Computed values

When V_O in a-In-Ga-Zn-O (In:Ga:Zn = 1:1:4) (mean over 3 sites with 1 In + 3 Zn around the O site) is calculated with HSE06 hybrid DFT (remark: a learned potential made the glass; probably too shallow; leaves out levels buried in the valence band; some of its traps are shallow in r2SCAN, and may ionise in a larger cell), the filled Kohn-Sham defect level relative to the conduction band minimum, charge 0 is -1.40 eV. When an O atom (bonded to 1 In, 1 Ga and 1 Zn; 3.11 Å from the defect) at interstitial H (charge -1; as H on metal; nearest metals Zn at 1.6 Å, Zn at 1.7 Å, Ga at 2.7 Å, In at 2.9 Å and In at 3.3 Å) in amorphous InGaZnO4 (cooled at 3 K/ps) is calculated with r2SCAN meta-GGA (remark: not checked against measurements; a learned potential made the glass; usually not the lowest form at this charge; without the cell's charged background, about 0.2 eV higher per unit of positive charge; with the core hole its sign may differ), the initial-state O 1s binding energy relative to the average for oxygen in the defect-free film is -0.67 eV and the initial-state chemical shift of the O 1s XPS binding energy from the same atom's defect-free value is -0.14 eV. We ran transition-state theory on rev-vdW-DF2//r²SCAN+rVV10 on the reaction Ru(tmm)(CO)3 → Ru(tmm)(CO)2* + CO* (Ru(tmm)(CO)3 = tricarbonyl(trimethylenemethane)ruthenium) at a full inhibitor layer of butanethiol (bound by BuSH → C4H9S* + ½ H2; 5.4 per nm²), less one molecule per cell, on clean Pt(111) (1.67 nm² cell, gas at 10 Pa) (remark: not checked against measurements; a higher saddle may lie on the way; from a constrained structure, not a true saddle; the product can fall back, so it assumes a further step that takes 1 s; with estimated vibrations) and found that its base-10 logarithm of the per-site net rate in s⁻¹ at 150 °C, assuming no competing reactions is -14.4, its base-10 logarithm of the per-site net rate in s⁻¹ at 250 °C, assuming no competing reactions is -14.3 and its base-10 logarithm of the per-site net rate in s⁻¹ at 350 °C, assuming no competing reactions is -14.1. We ran rev-vdW-DF2 on the reaction Ru(acac)(CO)2* → Ru(acac)(CO)* + CO* on Ru(10-11) (acac: acetylacetonate) (remark: this method missed its lab check; only an estimate, as no saddle converged) and found that its Ea from the adsorbed reactant is 0.05 eV. We ran r²SCAN+rVV10 on a free-standing (111) film of 5 cation layers cut from polar orthorhombic (Pca21) HfO2 (polar axis c, with 2 × (O replaced by NH) on each face per 45 Å² cell) (remark: not checked against measurements) and found that its mean bond length ⟨d⟩ between NH and its 3 cation neighbours on the face with positive bound charge is 2.28 Å, its mean q_Bader of NH bound to 3 cations (P+ surface) is -1.25 e, its ⟨dM–O⟩ for μ_2-O at the positive polar surface is 2.01 Å, its mean QTAIM charge of O with 2 nearest-neighbour cations at the polarisation's positive face is -1.29 e, its ⟨dM–O⟩ for μ_3-O at the positive polar surface is 2.13 Å and its mean QTAIM charge of O with 3 nearest-neighbour cations at the polarisation's positive face is -1.35 e. We ran r²SCAN+rVV10 on Te(SiMe3)2 adsorbed on hydroxylated α-Al2O3(0001), with 15.3 bridging OH per nm² (coverage 0.73 per nm², intact) (remark: not checked against measurements) and found that its adsorption energy, defined as E(adsorbate/surface) − E(surface) − E(free adsorbate) is -0.90 eV. When an ordered monolayer of the thiol C4H10S (R-SH → RS* + ½ H2, R = butyl) on clean W(110) is calculated with r²SCAN+rVV10 on rev-vdW-DF2 geometries (remark: not checked against measurements; a small difference, which magnifies errors), the differential reaction energy per molecule from 3.54 to 4.04 molecules/nm² (negative = favorable) is -2.8 eV and the differential reaction energy per molecule from 4.04 to 4.72 molecules/nm² (negative = favorable) is -2.5 eV. We ran ωB97M-V/C-PCM//B3LYP-D4 on the aqueous cleavage of the Ge-Si bond of GeH(SiH3)F-SiH3 (a cluster model of SiGe) by OH⁻ (3 further explicit waters, etchant at 1 mol/L, associative path) (remark: this method missed its lab check; rough, as its top isn't a saddle; a lower path may exist; ωB97M-V's barriers for Ge and SiGe are far above those from measured etch rates) and found that its activation free energy at 25 °C (largest rise from the reactants or any earlier minimum) is 153.2 kJ/mol and its base-10 logarithm of the per-bond Eyring rate in s⁻¹ at 25 °C and an etchant concentration of 1 mol L⁻¹ is -14.0. We ran r²SCAN+rVV10 on the reaction O-H* + CoCp2 → O-Co(C5H5)* + CpH (CoCp2 = bis(cyclopentadienyl)cobalt) at a full inhibitor layer of acetic acid (bound by AcOH + OH* → C2H3O2* + H2O; 3.4 per nm²) on amorphous SiO2 with 4.1 OH per nm² (1.45 nm² cell) (remark: an unconfirmed saddle; one patch of a glass that a learned potential made; the slab has a lower form) and found that its Bader net atomic charge of the reacting O at the saddle point is -1.51 e, its Bader net atomic charge of the reacting H at the saddle point is 0.41 e, its Bader net atomic charge of the reacting Co at the saddle point is 0.82 e and its Bader net atomic charge of the reacting C at the saddle point is -0.21 e. When the reaction MoO2Cl2* + Si* → MoO2Cl* + SiCl* on Mo(321) is calculated with harmonic transition-state theory on rev-vdW-DF2 (remark: this method missed its lab check on barriers), the log10 of the forward reaction rate per site in s⁻¹ at unit coverages and 200 °C is 1.2, the log10 of the forward reaction rate per site in s⁻¹ at unit coverages and 300 °C is 3.3, the log10 of the forward reaction rate per site in s⁻¹ at unit coverages and 400 °C is 4.8 and the log10 of the reverse rate constant in s⁻¹ at 300 °C, per site at unit coverages is 8.8. When the electron-induced loss of a singly charged fluorine cation from gas-phase CF2BrCF2Br leaving neutral CF2BrCFBr and 2 free electrons (parent molecule: 1,2-dibromotetrafluoroethane) is calculated with PBE0-D3(BJ)//ωB97X-D3(BJ), the thermodynamic threshold energy at 0 K is 22.13 eV. When an O atom (neighbours Ga at 1.85 Å (which has 4 O), Ga at 1.97 Å (5 O), Ga at 1.99 Å (5 O); 1.47 Å from the defect) at an O vacancy (charge +1; the missing O was bonded to 3 Ga; nearest metals Ga at 1.7 Å, Ga at 2.1 Å, Ga at 2.4 Å, Ga at 3.2 Å and Ga at 3.4 Å) in amorphous Ga2O3 is calculated with r2SCAN meta-GGA (remark: a learned potential made the glass; this form is never the stable one in HSE06), the atomic s spin population ρs in the PAW sphere is 0.012 electrons and the α minus β p-electron population in the atom's PAW sphere is 0.063 electrons. When SiGe (F-43m) with Ga on 3.12% of the Ge sites (7.3×10²⁰ cm⁻³) (ordered alloy, periodic array of neutral dopants, at the undoped r2SCAN lattice, no spin-orbit coupling) is calculated with LAK on r²SCAN geometries (remark: not checked against measurements), the hole Fermi energy (Ev − EF) with the acceptors replaced by host atoms and their holes compensated by jellium is 0.289 eV. When the gas-phase reaction MoCl4(OH) → MoCl3(OH) + Cl is calculated with a collision-limit estimate on ωB97M(2)//PBE0-D3(BJ) (remark: not checked against measurements), the log10 k∞ (s⁻¹), upper bound, 200 °C is -7.2, the log10 k∞ (s⁻¹), upper bound, 300 °C is -3.0 and the log10 k∞ (s⁻¹), upper bound, 400 °C is 0.0. When the elementary step SiClF3* + * → SiF3* + Cl* on C54-TiSi2(111) with Si termination is calculated with optB88-vdW//rev-vdW-DF2 (remark: the same calculation in rev-vdW-DF2 missed its lab check), the Ea from the adsorbed reactant is 0.73 eV and the transition-state energy relative to the gas-phase reactant is 0.39 eV. When the product complex of the gas-phase silylation Ru(MeCp)2 + SiH4 → Ru(MeCp)(SiH3) + MeCpH (singlet; MeCpH: 1-methylcyclopentadiene) is calculated with ωB97X-D3(BJ), the d(Ru–C) for the bond broken by the reaction is 2.12 Å, the Ru-C MBO (bond broken on reaction) is 2.32, the d(H–Si) for the bond broken by the reaction is 2.46 Å, the H-Si MBO (bond broken on reaction) is 0.00, the Ru–Si distance (bond formed in the reaction) is 2.38 Å and the Ru-Si MBO (bond formed on reaction) is 0.79. When a random atom in amorphous In-Zn oxide (In:Zn = 1:1) (defect-free) is calculated with HSE06 ΔSCF on r²SCAN geometries (remark: not checked against measurements; a learned potential made the glass), the In 3d ⟨ΔEb⟩ over 8 sites (zero at the mean In binding energy of the film without defects) is 0.18 eV, the shift in In 3d core-electron binding energy (ΔCEBE) from the In average of the film without defects, minimum of 8 sites is -0.26 eV, the Eb(In 3d, highest of 8 sites) − Eb(In 3d, defect-free film mean) is 0.63 eV, the 1σ spread of the In 3d core-level binding-energy shift over 8 sites is 0.32 eV, the In 3d core-level shift (CLS) averaged over the 3 sites with 5 O as bonded neighbours and referenced to the mean In binding energy in the defect-free film is 0.14 eV and the In 3d core-level shift (CLS) averaged over the 5 sites with 6 O as bonded neighbours and referenced to the mean In binding energy in the defect-free film is 0.20 eV. When C49 zirconium disilicide is calculated with rev-vdW-DF2, the ω_max (no LO–TO splitting) is 432 cm-1, the ZPE is 0.047 eV atom⁻¹ and the lattice vibrational entropy at T = 298 K per mol of formula units is 70.1 J/(mol K). We ran r²SCAN+rVV10 on Ni3 cluster on Ag(111) (lowest flat-lying form) and found that its minimum Ni-Ni interatomic distance in the cluster is 2.30 Å, its min. distance to a surface silver atom is 2.57 Å, its Q_Bader of the cluster is 0.20 e, its cluster net spin magnetic moment from Hirshfeld analysis is 3.0 μB and its adhesion energy of the cluster to the support, without cluster relaxation energy (positive = attractive) is 5.26 eV. When substitution of Si by Al at the coincidence interface formed by the Si-terminated (111) surface of CoSi2 and the Ta-terminated (0001) surface of WC-type TaN (most stable site, one solute atom per 0.86 nm², matched at 7:12 surface cells, rotated by 10.9°, TaN strained by -2.2% and -2.2%) is calculated with r2SCAN meta-GGA (remark: an idealized interface, with no sites tried inside the TaN), the nearest Co neighbor distance of the Al solute is 2.38 Å, the nearest Si neighbor distance of the Al solute is 2.62 Å, the Bader charge of the aluminum solute is 2.17 e and the Voronoi volume of the Al solute is 14.1 Å³. When Ni2ZrAl in Fm-3m, no. 225 is calculated with RPBE (remark: the lattice has imaginary phonons at 295 K in one or more functionals), the a-axis length is 6.176 Å. In the lab, it shows a = 6.12 Å. We ran r2SCAN meta-GGA on Ta on the Mo site (Ta_Mo) in moly disilicide (MoSi2) in I4/mmm, no. 139 (remark: not checked against measurements; may not be converged with the cell's size) and found that its defect formation energy of dissolved Ta, chemical potentials fixed by bulk Ta and bulk Mo is 0.40 eV. When randomly distributed Al vacancies in Al3Li in Pm-3m, no. 221 (5.8 per 100 lattice sites, or 8% of the Al sites) is calculated with DFT (PBEsol), the smallest nearest-neighbour separation between lithium atoms is 3.55 Å, the minimum Li–Al nearest-neighbor distance is 2.72 Å and the smallest nearest-neighbour separation between aluminum atoms is 2.72 Å. When the aqueous equilibrium [WO2Cl(OH)(H2O)2] + Cl⁻ + H⁺ ⇌ [WO2Cl2(H2O)2] + H2O is calculated with ωB97M-V/SMD//B3LYP-D4 with 12 explicit outer waters (remark: not checked against measurements, and ωB97M-V/SMD's mean absolute error on binding constants is 1.8 log units), the log K at 25 °C is -7.4 and the ΔrG⦵(25 °C) is 42.3 kJ/mol.